1. Nb2Mo2O11 in C2/m, no. 12: r2SCAN formation energy -2.38 eV per atom
2. Sr2MgIrO6 in I4/m: r2SCAN maximum spin polarization of the current over all directions 0.0 %, maximum altermagnetic splitting ΔE_max 0.00 eV, average AM spin splitting 0.000 eV, altermagnetic (AM) stabilisation energy ΔE = min(E_non-AM) − min(EAM) -2.4 meV per magnetic atom
3. NH4SnI5 in P-42m, no. 111: r2SCAN mass density 3.73 g/cm³, signed distance to the hull of all other phases (positive above) 42 meV atom⁻¹, E_coh per atom 2.57 eV per atom
4. KLi3TiS4 in P-43m, no. 215: r2SCANh formation energy -1.57 eV per atom
5. Y4O4S3 in Amm2, no. 38: HSE06 calculated VBM–CBM gap 3.09 eV
6. Ruddlesden–Popper K2NiF4: PBE volume per atom 15.7 A^3/atom [measured: volume = 14.99 Å³/atom (diffraction)]
7. T-YTaO4 in I41/a: PBE formation energy -3.25 eV per atom [measured: YTaO4 (M' monoclinic, P2/c): formation enthalpy = -2067 kJ/mol (powder, 298 K, oxide melt solution calorimetry with literature oxide enthalpies)]
8. half-Heusler DyAuSn: r2SCAN volume per atom 24.8 A^3/atom
9. Sr2BC2N2(CN) in Cm, no. 8: r2SCAN+rVV10 formation energy -0.44 eV per atom
10. BaLa2Be3Si3 in P-6m2, no. 187: r2SCAN+rVV10 volume per atom 21.5 A^3/atom
11. LiBe2MoO4 in P2/c, no. 13: r2SCAN+U magnetization M 0.00 μB per atom
12. LiSc2HfC2 in P63/mmc: r2SCAN magnetization M 0.00 μB per atom
13. CuZn(OH)4 in P1, no. 1: r2SCAN+rVV10 maximum local magnetic moment 0.69 μB, magnetization 0.00 T, lowest energy among non-FM spin configurations, referenced to FM -3 meV per magnetic atom
14. HfNb3O6 in R-3, no. 148, without spin polarization: PBE mass density 6.47 g/cm³, E_coh per atom 7.26 eV per atom
15. Ti2MoSi2 in P4/mbm, no. 127: r2SCAN formation energy -0.75 eV per atom
16. SnP2Se6 in R3, no. 146: optB86b-vdW area-normalized exfoliation energy 21.6 meV/Å²